Experimentally, unstrained PbS0.5Se0.5 (alloy, Fm-3m) has a band gap of 0.33 eV (300 K). When ordered PbS0.5Se0.5 in Pmmm, #47 ((100) biaxial strain ε = +0.75% (a {110} plane of the underlying cubic structure)) is calculated with B3LYP, the calculated maximum gap around the Fermi energy is 1.067 eV and the calculated HOMO-LUMO gap is 1.067 eV.

We ran RPBE+D3 on a V_Ge× center (site 3 of 3) in ordered Ge1.5Si1.5N4 in Pm, #6 (28-site supercell) and found that its calculated maximum gap around the Fermi energy is 2.676 eV and its calculated HOMO-LUMO gap is 0.000 eV.

When a Sb_Al× center in ordered In0.5Al0.5Sb in R3m, #160 (28-site supercell) is calculated with DFT-PBE, the avg. 1NN radial relaxation around the defect (+ outward, − inward) is 0.241 Å and the largest displacement magnitude among host-lattice atoms is 0.297 Å.

We ran DFT-PBE on the (111) surface of Ni3Ga in Pm-3m (4.1 Å film) and found that its net spin moment is 0.3 μ_B/atom.

We ran DFT-PBEsol on fluorite-type PtAl2 (110) (6.3 Å slab) and found that its E_vac − EF is 4.6 eV.

We ran DFT-PBEsol on Pt2Mo-type VNi2 (001) in Immm, #71 (3.8 Å slab) and found that its DOS within ~0.2 eV of EF is 2.025 states/eV per atom.

We ran PET-OMAD-S (machine-learned potential) on a Sn_Ti center (next to 1 C and 5 N) in Hf2Ti6CN7 in I4/mmm, #139 (sublattice concentration 1/12) and found that its substitution energy is 6.2 eV.

We ran DFT-PBEsol on a two-dimensional crystal of rhombohedral CrBr3 (layer number N = 1) and found that its net spin moment is 0.8 μ_B/atom.

When V substituting for Ti in SrTiO3 in R3m (25% V) is calculated with DFT-r2SCAN, the largest local magnetic moment (spin contribution) is 0.791 μB.

We ran MACE-MPA-0 (machine-learned potential) on Sn3SeTe2 in C2/m, #12 and found that its formation energy is -0.3 eV/atom.

When CdTeMoO6 in P-421m is calculated with r2SCAN+D3(BJ), the me* is 1.57 mₑ.

We ran WC on InGaS3 (110) in C2/m, #12 (11.0 Å slab) and found that its VBM depth below vacuum is 5.5 eV.

We ran DFT (LDA) on a two-dimensional crystal of WMo2SnTe8 in Pm, #6 (layer number N = 1) (remark: doubtful: it includes the strain energy of another functional's geometry) and found that its formation energy is 0.0 eV/atom.

We ran DFT-r2SCAN on a Si_B center in calcite-type GaBO3 (sublattice concentration 1/8) and found that its substitution energy is 3.3 eV.

When ordered Ge0.5Si0.5O2 (001) in P21/c, #14 (7.0 Å slab) is calculated with PBE+D3, the electron affinity χ is 4.3 eV.

When Ga2NAs (100) in Pmn21, #31 (5.4 Å slab) is calculated with PBEsol+D3(BJ), the VBM depth below vacuum is 5.2 eV.

When the (110) surface of Ir (Fm-3m) is measured, the work function is 5.42 eV (single crystal, (110) face, recommended value from a review of measurements). We ran optB88-vdW on Ir (110) (12.2 Å slab) and found that its E_vac − EF is 5.3 eV.

When WMo2CrN4 in P-3m1, #164 is calculated with DFT (LDA) (remark: without LO-TO splitting), the highest phonon wavenumber at q = 0 (without LO–TO splitting) is 628 1/cm.

When the (11-20) surface of InGaAsSb in R3m (8.8 Å film) is calculated with DFT-PBE, the surface energy is 0.4 J m-2.

When a S_Te× center (site 1 of 3) in a sheet of BiSb3S3Te3 (20-site supercell) is calculated with DFT-r2SCAN, the vertical distance between the top and bottom atoms is 7.048 Å, the avg. 1NN radial relaxation around the defect (+ outward, − inward) is -0.046 Å and the largest displacement magnitude among host-lattice atoms is 0.107 Å.

We ran DFT-r2SCAN on a neutral O vacancy (site 2 of 4) in K6Si2O7 in P21/c (30-atom cell) and found that its avg. 1NN radial relaxation around the defect (+ outward, − inward) is -0.107 Å and its largest displacement magnitude among host-lattice atoms is 0.127 Å.

We ran DFT-PBEsol on the (001) surface of Ti4NbN5 in Immm (22.6 Å film) and found that its DOS within ~0.2 eV of EF is 0.421 states/eV per atom.

We ran DFT-PBEsol on Zn substituting for In in Ir3In in Pm-3m (1 in 8) and found that its substitution energy is -0.1 eV.

We ran revPBE on ZrSiC2 (11-20) in P63mc, #186 (8.2 Å slab) and found that its VBM depth below vacuum is 3.3 eV.

In the lab, FeSe (P4/nmm) shows a work function of 5.05 eV (on the (001) face, by laser photoemission, on a cleaved crystal). We ran rev-vdW-DF2 on a two-dimensional crystal of FeSe in P4/nmm, #129 (2L) (remark: doubtful) and found that its E_vac − EF is 4.6 eV.

When a V_Sn× center (4-fold site) in ZrSn2GeO8 in I-4, #82 (24-site supercell) is calculated with DFT (LDA), the total spin magnetic moment of the cell is 4 μB and the largest local magnetic moment (spin contribution) is 0.716 μB.

When a Hf_Ta center in Ta2O5 in Pmmn, #59 (25% Hf-doped) is calculated with DFT-r2SCAN, the largest local magnetic moment (spin contribution) is 0.294 μB.

We ran DFT-PBE on Ti substituting for Mn (site 1 of 2) in Mn3Co3Sn2 in Amm2 (8.33% Ti) and found that its DOS within ~0.4 eV of EF is 1.077 states/eV per atom, its near-EF spin polarization is -33.12 %, its total spin magnetic moment of the cell is 43.65 μB and its largest local magnetic moment (spin contribution) is 2.567 μB.

We ran HSE06@PBE on a V_Ge× center (site 2 of 2) in ordered Ge0.75Si0.25O2 in C2, #5 (24-site supercell) and found that its calculated maximum gap around the Fermi energy is 4.923 eV and its calculated HOMO-LUMO gap is 4.923 eV.

Experiment gives NbSe2 (P63/mmc) a work function of 5.9 eV. When a two-dimensional crystal of NbSe2 in P63/mmc, #194 (2L) is calculated with PBE+D3(BJ), the E_vac − EF is 5.6 eV.

We ran DFT-PBEsol on In3NAs2 (11-20) in P3m1, #156 (8.1 Å slab) and found that its surface energy is 0.3 J m-2.

We ran PET-OMat-S (machine-learned potential) on a Li_Cd center in Cs4CdAsP in R3m, #160 (sublattice concentration 1/4) and found that its substitution energy is 0.6 eV.